Computed values

Crystal, Symmetry, Case, Theory, V/N [Å³/atom], experimental value
ErVO3, Pm-3m, -, PET-OMat-S (machine-learned potential), 11.6, -
Mg3CuO4, #221, -, CHGNet 0.3.0 (machine-learned potential), 9.6, -
ZrNbC2, #187, -, DFT-PBE, 12.6, -
Ti3Ta3Al2C4, P3m1, -, MACE-MPA-0 (machine-learned potential), 12.9, -
C14 HfOs2, -, -, PET-MAD-S 1.6 (machine-learned potential), 16.5, -
In2GaN3, #36, -, GFN1-xTB (tight binding), 15.7, -
Ag5CuIn2, Pmm2, +1% uniaxial strain along [010], PET-OMAD-S (machine-learned potential), 17.1, -
Pd8Ge3Si, #25, at 8 GPa, MACE-MPA-0 (machine-learned potential), 14.5, -
In3AlN4, #6, -1.5% biaxial strain in the (001) plane, PET-OMAD-S (machine-learned potential), 13.9, -
BiGe2SbTe5, #156, -, DFT (LDA), 29.2, -
Sr2ZnWO6, #14, +1.5% uniaxial strain along [010], DFT-PBEsol, 12.5, unstrained Sr2ZnWO6 (P21/c): volume 12.52 Å³/atom (diffraction)
NbMoCo6, P-6m2, -, SevenNet-0 (machine-learned potential), 11.9, -
spinel Ni3S4, -, -1.5% uniaxial strain along [111], DFT-PBEsol, 14.3, unstrained Ni3S4 (Fd-3m): volume 16.05 Å³/atom (diffraction)
C49 HfSi2, -, -, DFT (r2SCAN), 16.2, volume 16.23 Å³/atom (diffraction)
InBN2, #160, -, DFT-PBE, 10.8, -
SnGe3, #186, +0.5% biaxial strain in the (0001) plane, GFN1-xTB (tight binding), 26.3, -